compound  space group  case  theory  remark  result  experiment
Ga2Sn2Bi(100) slab  P4/mbm, No. 127  8.6-Å-thick slab  LDA  -  surface energy 0.52 J/m²  -
Ag4Hg2SiGeS8  Pm, No. 6  -  MS0  doubtful: it includes the strain energy of another functional's geometry  energy of mixing from Ag2HgSiS4 and Ag2HgGeS4 in the Pmn21 structure 0.505 meV/atom  -
SnPb5O8  P2/m, No. 10  -  r2SCAN  -  energy of formation -1.34 eV per atom  -
LaGaGe  P3m1, No. 156  neutral Ge vacancy (V_Ge), 24-atom supercell, referenced to the pure elements  PBEsol  -  defect formation energy 1.68 eV  -
Ba4PdCuZn2  P-6m2  Mg substituting for Zn (next to 3 Pd), 1 in 8  HSE06  -  substitution energy 0.32 eV  -
orthorhombic CuGeO3  Pmma  Pd substituting for Ge, 12.5% Pd  ωB97X  not the ground state; doubtful  computed widest gap near the Fermi level 4.810 eV; computed gap between filled and empty levels 4.810 eV; net spin moment of the cell 4 μB; largest spin moment on one atom 1.643 μB  undoped CuGeO3 (Pmma): optical gap 3.5 eV (roughly, at an unstated temperature, from the absorption edge)
blue gold (AuIn2)  -  Ti substitutional on Au (Ti_Au), 1 in every 8 substituted  HSE06  -  density of states within about 0.4 eV of the Fermi level 0.380 states/eV per atom  -
Sc4RhNi2Zn  R-3m, No. 166  -  LDA  -  density of states within about 0.4 eV of the Fermi level 0.701 states/eV per atom  -